Calculated properties

We ran GFN1-xTB (tight binding) on rock salt AgCl and found that its G_Hill is 8.93 GPa, its VRH Young's modulus is 25.58 GPa, its C11 is 105.2 GPa, its C12 is 42.25 GPa, its C44 is 2.41 GPa and its Poisson's ratio (Voigt–Reuss–Hill average) is 0.433. In experiments on it, the shear modulus is 8.1 GPa (rock salt, 300 K, Hill average of single-crystal constants, ultrasonic pulse), the Young's modulus is 20 GPa, the C11 is 59.85 GPa (NaCl type, single crystal, 300 K, adiabatic), the C12 is 36.2 GPa (NaCl type, single crystal, 298 K), the C44 is 6.24 GPa (single crystal) and the Poisson's ratio is 0.4 (face centered cubic).
When the (110) surface of AlN (space group F-43m) (4.6 Å film) is calculated with r2SCAN, the ionization potential is 5.3 eV. In the lab, AlN (P63mc) shows an ionisation energy of 9.5 eV (air-exposed epitaxial film, unchanged after sputter and anneal, synchrotron ARUPS).
We ran PET-OMAD-S (machine-learned potential) on a two-dimensional structure of Ga₆Te₃SeS₂ and found that its maximum zone-centre vibrational frequency of the computational cell is 299.7 1/cm.
We ran HSE06 on a neutral Ga vacancy (site 2 of 2) in ScAlGa2N4 (space group R3m) (under +0.8% of biaxial strain in the (0001) plane, 32-atom cell) and found that its calculated max. energy gap near E_F is 1.478 eV, its calculated energy of the lowest unoccupied state relative to the highest occupied state is 0.000 eV and its maximum site-projected spin moment is 0.399 μB.
We ran PET-MAD-S 1.6 (machine-learned potential) on Ga₂AlAs₂Sb (space group P3m1) and found that its lowest optical-branch frequency at the BZ center (negative for an imaginary mode) is 51.94 1/cm.
We ran PBEsol on the cuprite-type Ag₂O(1 1 1) surface (10.9 Å film) and found that its ionization potential is 5.0 eV.
When the (010) surface of CrAs (space group Pnma) (5.4 Å film) is calculated with PBE, the E_surf is 1.3 J m⁻².
We ran r2SCAN+rVV10 on Sn₃PbO₄ (space group I4mm) and found that its excess enthalpy over a mechanical mixture of P4/nmm PbO and P4/nmm SnO is -14.76 meV/atom.
We ran PBEsol on neutral antisite P on the In sublattice (site 3 of 4) in In₄Al₂PSb₅ (space group P3m1) (36-atom cell, from the pure elements) and found that its formation enthalpy is 1.4 eV.
When a two-dimensional structure of 3R-GaSe (2 layers) is calculated with LDA, the conduction band minimum below the vacuum level is 4.1 eV. Experimentally, GaSe (phase not stated) has an electron affinity of 3.35 eV.
When cubic Laves phase LaRu₂ is calculated with PET-OMat-S (machine-learned potential), the V/N is 19 Å3/atom. When LaRu2 (Fd-3m) is measured, the volume is 19.10 Å³/atom (diffraction).
When the In₃PAsSb(0 1 0) surface (space group Imm2) (8.9 Å film) is calculated with PBEsol, the conduction band minimum below the vacuum level is 4.1 eV.
We ran SevenNet-l3i5 (machine-learned potential) on the Ni₃S₂(0001) surface (space group R32) (9.5 Å film) and found that its E_surf is 0.9 J m⁻².
When the GaAl₄As₅(1 0 0) surface (space group I4̄) (9.0 Å film) is calculated with PBE+D3 (remark: doubtful: it includes the strain energy of another functional's geometry), the E_surf is 1.3 J m⁻².
We ran PBEsol on the Nb₂CN(112̄0) surface (space group P3̄m1) (10.5 Å film) and found that its calculated E_gap is 0.0 eV.
We ran PBE on a Mg-on-Sc substitution in ScGa₂AlO₆ (space group R3) (1 in 4) and found that its a is 5.080 Å, its c-axis length is 13.56 Å, its avg. dopant–NN distance (6 neighbors) is 2.111 Å and its volumetric strain based on volume per atom is -0.524 %.